Simulation summary

GFN1-xTB (tight binding) gives GaAs (space group P6<sub>3</sub>mc) (constrained to the InAs lattice) (remark: without LO-TO splitting) a top zone-centre optical mode of 167 cm⁻¹. As measured, unstrained GaAs (F-43m) has a highest zone-centre phonon of 269.1 cm⁻¹ (polycrystal, 295 K, micro-Raman).
r2SCAN gives AlPO4 (space group I-4) (-2.25% biaxial strain in the (001) plane, other dimensions held) (remark: without LO-TO splitting) a top zone-centre optical mode of 1110 cm⁻¹.
LDA predicts that PbSiSb<sub>2</sub> (space group R3m) (remark: without LO-TO splitting) has a top zone-centre optical mode of 380 cm⁻¹.
SevenNet-l3i5 (machine-learned potential) predicts that HfNb<sub>5</sub>Ti<sub>4</sub>Si<sub>6</sub> (space group Amm2) (remark: without LO-TO splitting) has a top zone-centre optical mode of 390 cm⁻¹.
LDA gives PbSnSe<sub>3</sub> (space group R3m) (remark: without LO-TO splitting) a top zone-centre optical mode of 213 cm⁻¹.
PBEsol predicts that ferroelectric LiNbO<sub>3</sub> (space group R3c) (ε_[1-100] = -3%, uniaxial) (remark: without LO-TO splitting) has a top zone-centre optical mode of 880 cm⁻¹. Experimentally, unstrained LiNbO3 (R-3) has a highest zone-centre phonon of 738 cm⁻¹ (powder, Raman scattering).
SevenNet-0 (machine-learned potential) gives Sr<sub>2</sub>F<sub>3</sub>Cl (space group R3m) (remark: without LO-TO splitting) a top zone-centre optical mode of 315 cm⁻¹.
PBE gives chalcopyrite MgSiN<sub>2</sub> (2.5 GPa) (remark: without LO-TO splitting) a top zone-centre optical mode of 862 cm⁻¹. Experiment gives MgSiN2 (wurtzite-derived orthorhombic, Pna21) at ambient pressure a highest zone-centre phonon of 1026 cm⁻¹ (powder, Raman).
PET-OMat-S (machine-learned potential) gives AuBiTe<sub>2</sub> (space group P3m1) (remark: without LO-TO splitting) a top zone-centre optical mode of 124 cm⁻¹.
PET-OMat-S (machine-learned potential) gives La<sub>3</sub>Sn (space group Pm-3m) (remark: without LO-TO splitting) a top zone-centre optical mode of 98 cm⁻¹.
MACE-MPA-0 (machine-learned potential) predicts that CaZnAsI (space group Pmm2) (remark: without LO-TO splitting) has a top zone-centre optical mode of 270 cm⁻¹.
PBEsol gives fluorite-type PtAl<sub>2</sub> (space group Fm-3m) (+2% isotropic strain within the (001) plane) (remark: without LO-TO splitting) a top zone-centre optical mode of 315 cm⁻¹.
PBEsol gives wurtzite BeO ([0001], [11-20] shear strain component = +2.25%) (remark: without LO-TO splitting) a top zone-centre optical mode of 872 cm⁻¹. Experiment gives unstrained BeO (bromellite, P63mc) a highest zone-centre phonon of 1097 cm⁻¹ (Raman).
r2SCAN gives InAlSb2 (space group P3m1) (remark: without LO-TO splitting) a top zone-centre optical mode of 310 cm⁻¹.
CHGNet 0.3.0 (machine-learned potential) gives SrCaZrMoO<sub>6</sub> (space group Pmmm) (remark: without LO-TO splitting) a top zone-centre optical mode of 748 cm⁻¹.
PBEsol gives Na<sub>3</sub>AuO (space group Pm-3m) (remark: without LO-TO splitting) a top zone-centre optical mode of 370 cm⁻¹.